Crystal, Space group, Case, Functional, Remark, Result, experimental value
MoHfC, "P31m, no. 157", "Si dopant on a C site (site 1 of 2), 1 out of 9", DFT (PBEsol), -, lattice constant a 5.513 Å; lattice constant c 4.860 Å; mean distance from the doped site to its 6 nearest neighbours 2.614 Å; change in volume per atom 3.548 %, -
NiW3, "Pm-3m, no. 221", "(111)-oriented surface, film thickness 4.5 Å", DFT (PBE), -, work function 4.70 eV, -
WZ AlAs, -, -, DFT (PBEsol), -, shear modulus (Hill average) 37.84 GPa; Young's modulus (Hill average) 96.67 GPa; elastic constant C11 128.1 GPa; elastic constant C12 50.60 GPa; elastic constant C13 36.83 GPa; elastic constant C33 146.6 GPa, "AlAs (F-43m): shear modulus 42.4 GPa, Young's modulus 116 GPa"
Bi4AsTeSe3Br, "Cm, no. 8", -, PBE+D3(BJ), -, formation energy -0.29 eV/atom, -
Na2S, "Fm-3m, no. 225", "(110)-oriented surface, film thickness 20.3 Å", PBE+D3(BJ), doubtful: it includes the strain energy of another functional's geometry, surface energy 0.61 J/m2, -
HfO2, "Pbca, no. 61", "(001)-oriented surface, film thickness 10.1 Å", HSE06@PBE, -, computed smallest direct gap 5.100 eV, bulk HfO2 (phase not stated): smallest direct gap 5.9 eV
Ge3C, "P63mc, no. 186", "(10-10)-oriented surface, film thickness 12.5 Å", DFT (PBEsol), doubtful: the reference from which the result counts may be unsound, surface energy 0.40 J/m2, -
ordered Zr0.5Ti0.5O2, "Pmc21, no. 26", "(110)-oriented surface, film thickness 10.7 Å", DFT (PBEsol), -, electron affinity 4.19 eV, -
MoGeSi, I4mm, -, DFT (r2SCAN), -, volume 14.2 Å³/atom, -
Sc2CN, P4/mmm, -, PET-MAD-S 1.6 (machine-learned potential), -, volume 12.0 Å³/atom, -
Rh2O3, "R-3c, no. 167", -, DFT (PBE), -, volume 10.9 Å³/atom, -
ordered KTa0.5Nb0.5O3, "P4/mmm, no. 123", -, MACE-MPA-0 (machine-learned potential), -, formation energy -2.70 eV/atom, -
ordered AlP0.75Sb0.25, "R3m, no. 160", -, DFT (r2SCAN), doubtful: it includes the strain energy of another functional's geometry, formation energy -0.56 eV/atom, -
AsI3, "R-3, no. 148", -, PBE+D3(BJ), doubtful, volume 36.3 Å³/atom, volume 40.19 Å³/atom (diffraction)
Ta5Si3, Fmmm, "neutral Ta vacancy (11-fold site), 32-atom cell", DFT (PBEsol), -, mean outward shift of the defect site's first shell of neighbours -0.041 Å; largest shift of a host atom 0.236 Å, -
VNa3O4, "I-42m, no. 121", "(100)-oriented surface, film thickness 5.0 Å", DFT (r2SCAN), -, surface energy 0.77 J/m2, -